Rb3Ce2HoS6 in C2/m, #12 was studied in r2SCAN+rVV10, where its volume equals 28.6 A^3/atom.

Within DFT (r2SCAN), Pd8Sb2P in C2/m, #12 is found to have a volume of 16.1 A^3/atom.

HfMn3 in P3m1 was studied in DFT (r2SCAN), where its volume equals 15.6 A^3/atom.

RbNaSiF6 in P312, #149 was studied in DFT (r2SCAN), where its volume equals 16.4 A^3/atom.

Within DFT (r2SCAN), Ca7Cu17O24 in Pm, #6 is found to have a volume of 11.9 A^3/atom.

Ba5Cu2 in C2/c, #15 was studied in DFT (r2SCAN), where its volume equals 45.0 A^3/atom.

Ba2OsN4 in P21/m, #11 was studied in DFT (r2SCAN), where its volume equals 19.9 A^3/atom.

Within DFT (r2SCAN), YCuSi2 in P21/m, #11 is found to have a volume of 16.9 A^3/atom.

Within DFT (r2SCAN), Pt2Au in P-3m1, #164 is found to have a volume of 16.0 A^3/atom.

C16H20O3S in Cc, #9 was studied in r2SCAN+rVV10, where its volume equals 9.0 A^3/atom.

Zr6NiGe2 in P-62m was studied in DFT (r2SCAN), where its volume equals 19.7 A^3/atom.

Within r2SCAN+rVV10, K2PI5 in I4mm, #107 is found to have a volume of 41.7 A^3/atom.

Within r2SCAN+rVV10, Sr2AcUS6 in P21/c, #14 is found to have a volume of 27.7 A^3/atom.

NaIrCl6 in C2/c, #15 was studied in r2SCAN+rVV10, where its volume equals 23.3 A^3/atom.

V3O4F2 in P-1, #2 was studied in r2SCAN+U, where its volume equals 10.6 A^3/atom.

C9H10Br3NO in P-1, #2 was studied in r2SCAN+rVV10, where its volume equals 10.8 A^3/atom. When it is measured, the volume is 11.17 Å³/atom (150 K, diffraction).

Within DFT (r2SCAN), CsGaCr2O8 in P-3m1, #164 is found to have a volume of 17.1 A^3/atom.

Within r2SCAN+rVV10, RaAtBr in Pnma, #62 is found to have a volume of 40.9 A^3/atom.

Within DFT (r2SCAN), InAs3O9 in Cc is found to have a volume of 14.7 A^3/atom.

PtAu2Sn8 in C2/m, #12 was studied in DFT (r2SCAN), where its volume equals 25.2 A^3/atom.

Within DFT (r2SCAN), Rb2TcClF5 in I4mm, #107 is found to have a volume of 19.8 A^3/atom.

Within DFT (r2SCAN), RbBa4F10 in I4/mmm, #139 is found to have a volume of 20.5 A^3/atom.

SrCrF5 in P21/c, #14 was studied in r2SCAN+U, where its volume equals 15.4 A^3/atom.

Y5Os4Ge10 in P4/mbm, #127 was studied in DFT (r2SCAN), where its volume equals 19.3 A^3/atom.